When Si2N2O in Cmc21 is calculated with DFT-PBE, the unit-cell parameter a is 8.998 Å, the b is 5.560 Å, the cell length c is 4.909 Å, the crystal density is 2.709 g/cm3, the average nearest-neighbor distance is 1.685 Å and the average distance between Si and its 4 nearest neighbours is 1.720 Å. Experimentally, Si2N2O (Cmc21) has a = 8.891, b = 5.478, c = 4.83 Å (diffraction, on the paper's own axes) and a density of 2.84 g/cm³ (sinoite). When rhombohedral In2GaAlO6 in R3 is calculated with DFT-PBE, the unit-cell parameter a is 5.257 Å, the cell length c is 13.78 Å, the crystal density is 6.377 g/cm3, the average nearest-neighbor distance is 1.974 Å and the average distance between In and its 6 nearest neighbours is 2.203 Å. We ran DFT-PBE on cubic metallic lead in Fm-3m and found that its unit-cell parameter a is 5.051 Å, its crystal density is 10.68 g/cm3, its average nearest-neighbor distance is 3.571 Å and its average distance between Pb and its 12 nearest neighbours is 3.571 Å. Experimentally, it has a = 4.95 Å (fcc (A1), 293 K, 99.99% purity, X-ray diffraction) and a density of 11340 kg/m³ (sheet). When a 2D sheet of tin(IV) selenide (parallel bilayer, Se-on-Se stacking) is calculated with r²SCAN+D3(BJ), the unit-cell parameter a is 3.817 Å, the average nearest-neighbor distance is 2.711 Å, the separation of the outermost nuclei along the surface normal is 10.14 Å and the centre-to-centre interlayer spacing is 6.984 Å. We ran rev-vdW-DF2 on tetragonal PbZnO2 in P4mm and found that its unit-cell parameter a is 4.009 Å, its cell length c is 4.073 Å, its crystal density is 7.726 g/cm3, its average nearest-neighbor distance is 2.118 Å and its average distance between Pb and its 4 nearest neighbours is 2.374 Å. When tetragonal InB2P2As in I-4m2 is calculated with DFT-PBEsol, the unit-cell parameter a is 3.488 Å, the cell length c is 15.90 Å, the crystal density is 4.693 g/cm3, the average nearest-neighbor distance is 2.115 Å and the average distance between In and its 4 nearest neighbours is 2.472 Å. We ran DFT-PBEsol on trigonal Cd3HgSe2Te2 in P3m1 and found that its unit-cell parameter a is 4.454 Å, its cell length c is 14.59 Å, its crystal density is 6.302 g/cm3, its average nearest-neighbor distance is 2.690 Å and its average distance between Se and its 4 nearest neighbours is 2.675 Å. We ran PBE+D3(BJ) on a 2D sheet of NbOS (double layer, interlayer rotation 180°, O at the S top site) and found that its unit-cell parameter a is 3.129 Å, its average nearest-neighbor distance is 2.215 Å, its separation of the outermost nuclei along the surface normal is 8.637 Å and its centre-to-centre interlayer spacing is 5.912 Å. When a 2D sheet of molybdenum(IV) telluride (double layer, interlayer rotation 180°, Te at the Mo top site) is calculated with r²SCAN+rVV10, the unit-cell parameter a is 3.544 Å, the average nearest-neighbor distance is 2.723 Å, the separation of the outermost nuclei along the surface normal is 10.72 Å and the centre-to-centre interlayer spacing is 7.127 Å. We ran PBE+D3(BJ) on a 2D sheet of niobium disulphide and found that its unit-cell parameter a is 3.310 Å, its average nearest-neighbor distance is 2.471 Å and its separation of the outermost nuclei along the surface normal is 3.133 Å. When a sheet of ScBiSe2Te (two layers, parallel, Te over a deeper Se) is calculated with PBE+D3(BJ), the unit-cell parameter a is 4.040 Å, the average nearest-neighbor distance is 2.830 Å, the separation of the outermost nuclei along the surface normal is 16.55 Å and the centre-to-centre interlayer spacing is 9.706 Å. When CoNi2Cu in P3m1 is calculated with DFT-PBEsol, the unit-cell parameter a is 2.459 Å, the cell length c is 8.119 Å, the crystal density is 9.369 g/cm3, the average nearest-neighbor distance is 2.437 Å and the average distance between Co and its 12 nearest neighbours is 2.465 Å. We ran DFT-PBE on trigonal MgCdSe2 in P3m1 and found that its unit-cell parameter a is 4.321 Å, its cell length c is 7.013 Å, its crystal density is 4.315 g/cm3, its average nearest-neighbor distance is 2.622 Å and its average distance between Mg and its 4 nearest neighbours is 2.610 Å. When hexagonal lanthanum(III) oxide is calculated with DFT-PBEsol, the unit-cell parameter a is 3.905 Å, the cell length c is 6.036 Å, the crystal density is 6.789 g/cm3, the average nearest-neighbor distance is 2.418 Å and the average distance between La and its 7 nearest neighbours is 2.508 Å. In the lab, it shows a = 3.945, c = 6.151 Å (hexagonal) and a density of 6500 kg/m³. When a sheet of Al2SeS (two layers, parallel, Se over Al) is calculated with PBE+D3(BJ), the unit-cell parameter a is 3.637 Å, the average nearest-neighbor distance is 2.383 Å, the separation of the outermost nuclei along the surface normal is 12.82 Å and the centre-to-centre interlayer spacing is 8.003 Å. When a 2D sheet of vanadium(IV) telluride (bilayer, parallel stacking, Te above a hollow site) is calculated with rev-vdW-DF2, the unit-cell parameter a is 3.580 Å, the average nearest-neighbor distance is 2.703 Å, the separation of the outermost nuclei along the surface normal is 10.28 Å and the centre-to-centre interlayer spacing is 6.778 Å. When antifluorite Rb2Se in Fm-3m is calculated with DFT-PBEsol, the unit-cell parameter a is 7.956 Å, the crystal density is 3.296 g/cm3, the average nearest-neighbor distance is 3.445 Å and the average distance between Rb and its 4 nearest neighbours is 3.445 Å. Measurements on it find a = 8.019 Å (diffraction) and a density of 3.22 g/cm³. We ran rev-vdW-DF2 on a 2D sheet of cobalt dichloride (parallel bilayer, Cl-on-Cl stacking) and found that its unit-cell parameter a is 3.472 Å, its average nearest-neighbor distance is 2.414 Å, its separation of the outermost nuclei along the surface normal is 8.932 Å and its centre-to-centre interlayer spacing is 6.241 Å. We ran DFT-PBEsol on rhombohedral InBNSb in R3m and found that its unit-cell parameter a is 3.617 Å, its cell length c is 18.10 Å, its crystal density is 6.351 g/cm3, its average nearest-neighbor distance is 1.885 Å and its average distance between Sb and its 3 nearest neighbours is 2.288 Å. We ran PBE+D3(BJ) on a 2D sheet of PbTl2GeTe2 (double layer, interlayer rotation 180°, Te at the Tl top site) and found that its unit-cell parameter a is 4.463 Å, its average nearest-neighbor distance is 2.814 Å, its separation of the outermost nuclei along the surface normal is 21.43 Å and its centre-to-centre interlayer spacing is 12.13 Å. When trigonal W2Ta2S3Te3Se2 in P3m1 is calculated with rVV10, the unit-cell parameter a is 3.454 Å, the cell length c is 26.55 Å, the crystal density is 8.272 g/cm3, the average nearest-neighbor distance is 2.602 Å and the average distance between W and its 6 nearest neighbours is 2.586 Å. When rocksalt magnesium selenide in Fm-3m is calculated with DFT-r2SCAN, the unit-cell parameter a is 5.464 Å, the crystal density is 4.206 g/cm3, the average nearest-neighbor distance is 2.732 Å and the average distance between Se and its 6 nearest neighbours is 2.732 Å. In experiments on it, a = 5.451 Å (NaCl type) and the density is 4.21 g/cm³ (rock salt). We ran PBE+D3(BJ) on a 2D sheet of tantalum(IV) sulfide (two monolayers stacked with a 180° twist, sulfur over hollow sites) and found that its unit-cell parameter a is 3.306 Å, its average nearest-neighbor distance is 2.468 Å, its separation of the outermost nuclei along the surface normal is 9.019 Å and its centre-to-centre interlayer spacing is 5.880 Å. We ran DFT-PBEsol on Ni2PAs in P-6m2 and found that its unit-cell parameter a is 3.495 Å, its cell length c is 4.907 Å, its crystal density is 7.145 g/cm3, its average nearest-neighbor distance is 2.351 Å and its average distance between P and its 6 nearest neighbours is 2.340 Å. We ran r²SCAN+D3(BJ) on a 2D sheet of InGaS2 (bilayer, parallel stacking, S above a hollow site) and found that its unit-cell parameter a is 3.711 Å, its average nearest-neighbor distance is 2.429 Å, its separation of the outermost nuclei along the surface normal is 12.95 Å and its centre-to-centre interlayer spacing is 8.049 Å. We ran PBE+D3(BJ) on a 2D sheet of CdInAlS4 (bilayer, parallel stacking, S above subsurface S) and found that its unit-cell parameter a is 3.835 Å, its average nearest-neighbor distance is 2.376 Å, its separation of the outermost nuclei along the surface normal is 22.00 Å and its centre-to-centre interlayer spacing is 12.49 Å. We ran PBE+D3(BJ) on a 2D sheet of SnZnSe2 (parallel bilayer, Se-on-Se stacking) and found that its unit-cell parameter a is 3.991 Å, its average nearest-neighbor distance is 2.562 Å, its separation of the outermost nuclei along the surface normal is 13.42 Å and its centre-to-centre interlayer spacing is 8.526 Å. We ran DFT (LDA) on rhombohedral InGa2AlO6 in R3 and found that its unit-cell parameter a is 5.036 Å, its cell length c is 13.51 Å, its crystal density is 6.335 g/cm3, its average nearest-neighbor distance is 1.921 Å and its average distance between Ga and its 6 nearest neighbours is 2.002 Å. When hexagonal LiAg3 in P63/mmc is calculated with DFT-PBEsol, the unit-cell parameter a is 5.642 Å, the cell length c is 4.640 Å, the crystal density is 8.581 g/cm3, the average nearest-neighbor distance is 2.806 Å and the average distance between Ag and its 12 nearest neighbours is 2.829 Å. When a sheet of PbHgTe2 is calculated with r²SCAN+D3(BJ), the unit-cell parameter a is 4.551 Å, the average nearest-neighbor distance is 2.889 Å and the separation of the outermost nuclei along the surface normal is 5.368 Å. When a 2D sheet of carbon is calculated with rVV10, the unit-cell parameter a is 2.471 Å, the average nearest-neighbor distance is 1.427 Å and the separation of the outermost nuclei along the surface normal is 0.000 Å. We ran DFT-PBE on theta-tantalum mononitride and found that its unit-cell parameter a is 2.952 Å, its cell length c is 2.900 Å, its crystal density is 14.79 g/cm3, its average nearest-neighbor distance is 2.238 Å and its average distance between N and its 6 nearest neighbours is 2.238 Å. Measurements on TaN (P-6m2) find a = 2.925, c = 2.876 Å (δ, WC type, N-deficient, TaN0.80-TaN0.90). Measurements on TaN (phase not stated) find a density of 14.4 g/cm³.